| compound | symmetry | system | functional | remark | result | lab value |
|---|---|---|---|---|---|---|
| Ru2CoNi | Pmmm | - | GGA-PBEsol | - | volume 11.8 Å³ per atom | - |
| MoWSe₄ | - | sheet | DFT-LDA | doubtful: it includes the strain energy of another functional's geometry | energy of mixing from MoSe2 and WSe2 as such sheets -1.603 meV/atom | - |
| tantalum disilicide (TaSi₂) | - | (0001) film, around 11 angstroms thick, outermost tantalum swapped out for molybdenum | GGA-PBE | - | work function 4.42 eV | - |
| monoclinic NaAg₄Br₅ | C2/m, No. 12 | (100) facet, t_film = 12.0 Å | GGA-PBE | - | electron affinity 5.27 eV | - |
| SrCaCd4Sb4 | C2/m | (010) surface, 7.0 Å film | GGA-PBEsol | - | ionization potential 4.10 eV | - |
| AlGaMgO4 | R3m | - | GGA-PBEsol | - | lattice constant a 3.146 Å; lattice constant c 25.32 Å | - |
| Na9Cd2Ag16 | C2/m | middle pair | GGA-PBEsol | - | density of states within about 0.4 eV of the Fermi level 0.270 states/eV per atom | - |
| monoclinic TiGe₂O₆ | C2/c, No. 15 | (001) facet, t_film = 5.2 Å | HSE | doubtful: the result may have an error that comes from the set-up or the analysis | ionization potential 8.78 eV | - |
| monoclinic ScIn₂Cu₃O₆ | C2/m, No. 12 | - | r²SCAN | - | energy of formation -1.73 eV per atom | - |
| rhombohedral bismuth(III) telluride | R3̄m, No. 166 | sheet, 1 layer thick | GGA-PBEsol | - | calculated band gap 0.92 eV | Bi2Te3 (rhombohedral tetradymite, R-3m): band gap 0.14 eV (film, 10 layers, 300 K, ARPES) |
| monoclinic ZrO2 | P21/c | - | GGA-PBEsol | - | volume 11.6 Å³ per atom | volume 11.70 Å³/atom (diffraction) |
| orthorhombic NbWTe₄ | Pmn2₁, No. 31 | sheet, 1 layer thick | PBE+D3(BJ) | - | mean distance to the nearest neighbour 2.770 Å; height between the outermost atoms 4.286 Å; lattice constant a 3.309 Å; lattice constant b 6.483 Å | - |
| InGa2Sn3 | I-4m2 | - | PET-OMAD-S (machine-learned potential) | - | highest zone-centre vibration of the computed cell 161.1 cm⁻¹ | - |
| ilmenite LN | - | neutral Nb antisite on the Li site (NbLi), relative to the pure elements, supercell of 40 atoms | SevenNet-0+D3(BJ) (machine-learned potential) | - | defect formation energy 1.86 eV | - |
| MgZn4SSe4 | Cm | Te substituting for Se (site 3 of 4), 1 in 12 | GGA-PBE | doubtful | substitution energy 1.06 eV | - |
| Ga4Se3S | P3m1 | neutral Ga vacancy (site 4 of 4), 32-atom cell | r2SCAN+D3(BJ) | doubtful: the moment doesn't fit the electron count, so bands are partly filled on this k-mesh | net spin moment of the cell 0.556 μB; largest spin moment on one atom 0.047 μB | - |